Computed values

| formula | symmetry | theory | computed smallest direct band-gap energy Eg,dir [eV] | computed electronic band gap Eg with SOC included [eV] | measured |
|---|---|---|---|---|---|
| O3Sb2 | R-3c | HSE06 | 3.51 | 3.31 | O3Sb2 (Pccn): band gap 3.32 eV (powder, UV-Vis diffuse reflectance); O3Sb2 (phase not stated): band gap 4.2 eV |